DFT results

Within DFT (LDA), GeSc2Te4 (R3m) is found to have a DOS near EF (about ±0.2 eV) of 0.231 states/eV per atom. TiWRu2 (P4/mmm) was studied in DFT-PBEsol, where its DOS near EF (about ±0.2 eV) equals 0.720 states/eV per atom, its average Fermi velocity equals 4.512 10⁵ m/s, its polycrystalline shear modulus in the Voigt-Reuss-Hill approximation equals 113.3 GPa, its E_VRH equals 299.6 GPa, its elastic constant C11 equals 472.6 GPa and its elastic constant C12 equals 143.8 GPa. Within r²SCAN+SOC, L12 scandium trialuminide (Pm-3m) is found to have a DOS near EF (about ±0.2 eV) of 0.302 states/eV per atom, an average Fermi velocity of 7.856 10⁵ m/s, a polycrystalline shear modulus in the Voigt-Reuss-Hill approximation of 77.82 GPa, an E_VRH of 183.0 GPa, an elastic constant C11 of 193.2 GPa and an elastic constant C12 of 44.35 GPa. Experimentally, it has a shear modulus of 68 GPa (L1_2, 298 K) and a Young's modulus of 164.2 GPa (polycrystal, ultrasonic pulse echo). Within WC, LiBe2Ge2 (P4/nmm) (remark: doubtful) is found to have a DOS near EF (about ±0.2 eV) of 0.225 states/eV per atom. CuSn2ZnO4 (P4mm) (at 1 GPa) was studied in PBE+D3, where its DOS near EF (about ±0.2 eV) equals 0.221 states/eV per atom. Within DFT (LDA), yttrium bismuthide (Fm-3m) (constrained to the YSb lattice) is found to have a DOS near EF (about ±0.2 eV) of 0.145 states/eV per atom. VWO5 (Amm2) was studied in DFT (r2SCAN), where its DOS near EF (about ±0.2 eV) equals 0.212 states/eV per atom, its spin polarisation near the Fermi level equals 84.85 % and its highest spin magnetic moment among all atomic sites equals 0.915 μ_B. Within DFT (r2SCAN), rock-salt yttrium antimonide (Fm-3m) is found to have a DOS near EF (about ±0.2 eV) of 0.110 states/eV per atom. A sheet of ZrTiAs2Br2 was studied in DFT-PBE (remark: doubtful), where its DOS near EF (about ±0.2 eV) equals 0.354 states/eV per atom. Within DFT (r2SCAN), InAlPSb (R3m) is found to have a DOS near EF (about ±0.2 eV) of 0.019 states/eV per atom. Within SCAN, PtPdAuIn (Pmm2) (+1% equibiaxial strain in (001)) is found to have a DOS near EF (about ±0.2 eV) of 0.279 states/eV per atom and an average Fermi velocity of 8.413 10⁵ m/s. Within RPBE, W3SnC (Pm-3m) is found to have a DOS near EF (about ±0.2 eV) of 0.535 states/eV per atom. Sr2RuSnO6 (I4/m) was studied in DFT (LDA), where its DOS near EF (about ±0.2 eV) equals 0.511 states/eV per atom, its spin polarisation near the Fermi level equals -92.68 % and its highest spin magnetic moment among all atomic sites equals 1.340 μ_B. fcc gold was studied in DFT-PBEsol, where its DOS near EF (about ±0.2 eV) equals 0.285 states/eV per atom, its average Fermi velocity equals 13.37 10⁵ m/s, its polycrystalline shear modulus in the Voigt-Reuss-Hill approximation equals 25.18 GPa, its E_VRH equals 72.03 GPa, its elastic constant C11 equals 191.3 GPa and its elastic constant C12 equals 163.4 GPa. When it is measured, the shear modulus is 28.5 GPa (polycrystal, hard drawn), the Young's modulus is 78.5 GPa (fcc), the C11 is 186 GPa (fcc) and the C12 is 157 GPa (fcc, single crystal, 298 K). Within LAK, WMoIrPt (Pmm2) is found to have a DOS near EF (about ±0.2 eV) of 0.458 states/eV per atom and an average Fermi velocity of 5.889 10⁵ m/s. RuNiAl2 (P4/mmm) was studied in DFT (r2SCAN), where its DOS near EF (about ±0.2 eV) equals 0.331 states/eV per atom and its average Fermi velocity equals 5.520 10⁵ m/s.